Simulation summary

We ran r2SCAN+D3(BJ)-ATM on a 2D sheet of S3SeW2 (space group C2/m, monoclinic) (layer count 1) and found that its theoretical minimum direct band gap is 1.885 eV.
When a 2D sheet of MoS4W (space group C2/m, monoclinic) (4-layer) is calculated with HSE06@PBE, the theoretical minimum direct band gap is 2.030 eV. In experiments on bulk Mo0.5W0.5S2 (alloy, 2H, P63/mmc), the smallest direct gap is 1.94 eV (80 K, reflectance spectroscopy).